Calculated properties

At the DFT (LDA) level, HfIr2 (Fd-3m) shows an atomic volume of 16 A^3/atom.
At the PBE+D3(BJ) level, Pt4SSe3Te4 (P3m1) (+1% uniaxial strain along [0001]) shows an atomic volume of 21 A^3/atom.
According to DFT (LDA), Ge₂As₂O₅ (P3̄m1, trigonal) has an atomic volume of 13 A^3/atom.
According to DFT-PBEsol, KInSn₂O₆ (P4/mmm, tetragonal) has an atomic volume of 13 A^3/atom.
At the MACE-MPA-0 (machine-learned potential) level, BaSrRu2O6 (Amm2) (+0.5% uniaxial strain along [001]) shows an atomic volume of 13 A^3/atom.
According to DFT-PBE, MgCdTe2 (P-4m2) (-1.6% uniaxial strain along [001]) has an atomic volume of 35 A^3/atom.
At the DFT-PBEsol level, GeSi₃ (Cmcm, orthorhombic) shows an atomic volume of 21 A^3/atom.
According to DFT-PBE, Ta₂O₅ (Pmmn, orthorhombic) (+2% (100) biaxial strain) has an atomic volume of 15 A^3/atom. Measurements on unstrained Ta2O5 (Pmmm) find a volume of 12.73 Å³/atom (diffraction).
According to DFT-PBEsol, defect chalcopyrite CdAl2Se4 (I-4) (+2.4% biaxial strain in the (001) plane) has an atomic volume of 26 A^3/atom. In the lab, unstrained CdAl2Se4 (I-4) shows a volume of 25.20 Å³/atom (diffraction).
At the MACE-MPA-0 (machine-learned potential) level, Ga₄NAs₃ (Cmmm, orthorhombic) (under 12 GPa) shows an atomic volume of 15 A^3/atom.
According to PBE+D3, delta-HAlO₂ (Pmn2₁, orthorhombic) (under 5 GPa) has an atomic volume of 7 A^3/atom. In experiments on HAlO2 (Pmn21) at ambient pressure, the volume is 7.05 Å³/atom (diffraction).
At the DFT-PBEsol level, Cs₄Sn₃S₃ (Fmm2, orthorhombic) shows an atomic volume of 39 A^3/atom.
According to SevenNet-l3i5 (machine-learned potential), MgCdSn₂Se₄ (Cmmm, orthorhombic) has an atomic volume of 25 A^3/atom.
According to DFT-PBEsol, WVN₂ (Pmm2, orthorhombic) has an atomic volume of 9 A^3/atom.
At the DFT-PBE level, WGePt (Amm2, orthorhombic) shows an atomic volume of 16 A^3/atom.
At the DFT-PBE level, GeSi₂O₆ (C222, orthorhombic) ([100] axis strained uniaxially by -0.8%) shows an atomic volume of 15 A^3/atom.
At the DFT-PBEsol level, CaMg₉Co₂ (P6/mmm, hexagonal) shows an atomic volume of 22 A^3/atom.
According to MACE-MPA-0 (machine-learned potential), AlGaN₂ (P3m1, trigonal) (under 3 GPa) has an atomic volume of 11 A^3/atom.
According to DFT-PBE, Ge₃Si₃N₈ (C2, monoclinic) (-1.2% (010) biaxial strain) has an atomic volume of 11 A^3/atom.
According to GFN1-xTB (tight binding), InGa₃O₆ (Cm, monoclinic) ([001] axis strained uniaxially by +2.4%) has an atomic volume of 12 A^3/atom.
At the GFN1-xTB (tight binding) level, GeSi3C4 (P3m1) (-1.5% biaxial strain in the (0001) plane) shows an atomic volume of 11 A^3/atom.
According to rev-vdW-DF2, ZnGeN₂ (P6̄m2, hexagonal) has an atomic volume of 13 A^3/atom. In the lab, ZnGeN2 (Pna21) shows a volume of 11.40 Å³/atom (diffraction).
At the DFT-PBEsol level, InAl₅N₆ (P3m1, trigonal) (under 5 GPa) shows an atomic volume of 11 A^3/atom.
According to PET-OMAD-S (machine-learned potential), δ′-NbN (P6₃/mmc, hexagonal) (-3% (112̄0) biaxial strain) has an atomic volume of 10 A^3/atom. Experimentally, unstrained NbN (P63/mmc) has a volume of 10.55 Å³/atom (diffraction).